Simulation summary

When tetragonal Fe3Pt4Ag in P4/mmm, tetragonal is calculated with DFT-r2SCAN, the formation energy is -0.3 eV/atom.
When tetragonal HfNbC2 in I41/amd, tetragonal is calculated with DFT-r2SCAN, the D_calc is 10.38 g cm⁻³, the formation energy ΔEcp relative to the most competing phases is 6 meV/atom, the E_coh is 7.88 eV/atom and the DOS at EF is 0.26 per eV per atom.
We ran Monte Carlo on r²SCAN's valleys on trigonal Li3LaAs2 in P-3m1, trigonal (bands: r2scan, direction: fastest, kelvin: 300, field: 100, length: 50) and found that its electron vd,max is 1.01 10⁷ cm/s, its field strength at which the electron drift velocity rises to 90% of its maximum is 88 kV/cm, its electron vd (100 kV/cm) is 0.97 10⁷ cm/s, its ensemble-averaged electron energy at a field strength of 100 kV/cm is 0.165 eV, its average electron velocity over the first 50 nm at 100 kV/cm is 0.97 10⁷ cm/s and its longitudinal electron mobility (∥ E, Monte Carlo) is 140 cm²/(V s).
We ran r²SCAN+U on SrCuV2O7 in Pnma and found that its cell volume per atom is 13 Å^3/atom. As measured, it has a volume of 13.35 Å³/atom (diffraction).
We ran DFT-r2SCAN on tetragonal MgGa2SnN4 in I-42m, tetragonal and found that its D_calc is 5.59 g cm⁻³, its formation energy ΔEcp relative to the most competing phases is 44 meV/atom and its E_coh is 4.26 eV/atom.
When tetragonal VNi15Al4 in P4/mmm, tetragonal is calculated with DFT-r2SCAN (remark: the magnetic order is undecided), the largest atom-resolved magnetic moment is 0.38 Bohr magnetons, the volume magnetization μ0M is 0.14 T, the magnitude of the spin polarisation of the Fermi-level density of states is 64 % and the energy by which FM order is favored over the best competing order is 0.0 meV per magnetic atom.
When Ti4NbCo5 in P4/mmm is calculated with DFT-r2SCAN, the modulus of elasticity in shear is 85 GPa and the Young's modulus is 218 GPa.
We ran DFT-r2SCAN on trigonal Hf6CN2 in P-31m, trigonal and found that its ratio of the two largest principal plasma energies (smaller/larger) is 0.97, its solar absorptance αs (flat surface) is 50 %, its T_vis (daylight, 10 nm thick film) is 36 %, its Q_LSP (−ε′/ε″) at 633 nm is 0.00, its power reflection coefficient at 633 nm is 39 % and its polarization contrast in reflectance at 633 nm is 1 points.
We ran r²SCAN+rVV10 on orthorhombic CdAs2 in Pna21, orthorhombic and found that its formation energy is -0.1 eV/atom. In the lab, CdAs2 (tetragonal, I4122) shows a formation enthalpy of -17.5 kJ/mol (298 K).
We ran Meep, on r²SCAN+U with the gap of HSE06 on rhombohedral MgMnFeTaO6 in R3, rhombohedral and found that its wire-grid polarisation extinction ratio for 365 nm light is 4.3 dB and its wire-grid transmittance T at λ = 365 nm is 82 %.
We ran Boltzmann equation in the hybrid HSE06, with V's mass set to 200 on V(PO4)F in C2/c (temperature: 300, mass of: V, mass: 200.0) and found that its average phonon linewidth-to-frequency ratio at 300 K from the HSE06 Boltzmann transport equation with the mass of one element altered is 1.62 %, its wave-like tunneling fraction of κL at 300 K from the HSE06 Boltzmann transport equation with one element's atomic mass altered is 3.61 %, its HSE06-BTE ratio of four-phonon to total scattering for heat-conducting modes at T = 300 K, with the mass of one atomic species altered is 7.7 % and its κL-weighted median phonon MFP at 300 K (HSE06 BTE, one element's atomic mass modified) is 38.4 nm.
We ran r²SCAN+rVV10 on LaTh in P4/mmm and found that its cell volume per atom is 33 Å^3/atom.
We ran r²SCAN+rVV10 on rhombohedral Pb4SnTe5 in R-3m, rhombohedral and found that its formation energy is -0.4 eV/atom.
When LiNbO3-type ZnTiO3 in R3c, rhombohedral is calculated with Boltzmann equation in r²SCAN+U, the off-diagonal share of the phonon thermal conductivity at 300 K in an r2SCAN+U BTE calculation is 11.08 %, the r2SCAN+U Boltzmann-transport phonon thermal conductivity anisotropy factor (highest/lowest direction) at T = 300 K is 1.13, the lattice thermal conductivity along the least conductive direction at 300 K (BTE, r2SCAN+U) is 5.25 W/m-K, the mean fractional linewidth ⟨Γ/ω⟩ at T = 300 K from the r2SCAN+U phonon Boltzmann equation is 3.33 % and the isotropically averaged lattice contribution to the thermal conductivity at 300 K (DFT+U, r2SCAN functional) is 5.47 W/m-K.
We ran r²SCAN+rVV10 on monoclinic Na3Mg2SbO6 in C2/m, monoclinic and found that its net magnetization is 0.0 μB per atom.
We ran the Boltzmann equation for a metal (on r²SCAN's electron-phonon coupling, with PBEsol's spin-orbit correction) on tetragonal Ta2CrB2 in P4/mbm, tetragonal and found that its conduction-electron mean free path at 300 K calculated with r2SCAN plus any correction for spin-orbit interaction is 9.9 nm, its intrinsic (phonon-limited) resistivity ρe-ph at T = 300 K (r²SCAN plus SOC correction, if any) is 38.78 μΩ-cm, its 300 K resistivity of 8-nm-wide square nanowires from r2SCAN, corrected for spin-orbit interaction where applicable is 47.7 μΩ-cm, its Drude scattering time τ at 300 K is 24.8 fs, its ratio of worst-direction to best-direction resistivity in r2SCAN, after any SOC correction is 1.32 and its electrical resistivity due to phonon scattering at 300 K in the direction of highest conductivity (r²SCAN plus any spin-orbit coupling correction) is 32.56 μΩ-cm.
When cubic MgPt2 in Fd-3m, cubic is calculated with DFT-r2SCAN, the net magnetization is 0.0 μB per atom.
When the (0001) surface of Nd2N in R-3m is calculated with r²SCAN+rVV10, the workfunction is 3.7 eV.
When rhombohedral ScZr3N4(01-15) in R-3m, rhombohedral is calculated with DFT-r2SCAN, the workfunction is 2.5 eV.
When DyAgO2 in R-3m (temperature: 300, mass of: Dy, mass: 45.0) is calculated with Boltzmann equation in r²SCAN, with Dy's mass set to 45, the relative coherence contribution to the lattice thermal conductivity at 300 K (BTE, r2SCAN, one element's mass changed) is 1.11 %, the relative weight of four-phonon processes in the scattering of heat-conducting phonons at 300 K after changing the mass of one atomic species (r2SCAN Boltzmann transport) is 21.4 %, the κ-weighted median phonon MFP at 300 K with mass substitution on one element (Boltzmann transport, r2SCAN meta-GGA) is 25.1 nm, the BTE-calculated LTC along the a axis at 300 K using r2SCAN with one element assigned a different mass is 15.45 W/m-K, the b-axis lattice thermal conductivity at 300 K (BTE, r2SCAN) with the atomic mass of one element changed is 15.45 W/m-K and the phonon thermal conductivity in the c direction at 300 K from the BTE with r2SCAN force constants and one element assigned a different mass is 18.72 W/m-K.
When sillenite Bi25FeO40 in P23, cubic is calculated with r²SCAN+U, the formation energy is -1.4 eV/atom.
When orthorhombic Ba2ZnSb2 in Ibam, orthorhombic is calculated with DFT-r2SCAN, the bulk elastic modulus is 34 GPa.
We ran DFT-r2SCAN on monoclinic La7Rh5 in C2/m, monoclinic and found that its formation energy is -0.7 eV/atom.
When monoclinic CdAl4P4Se(010) in Cm, monoclinic is calculated with DFT-r2SCAN, the valence band maximum below the vacuum level is 5.8 eV.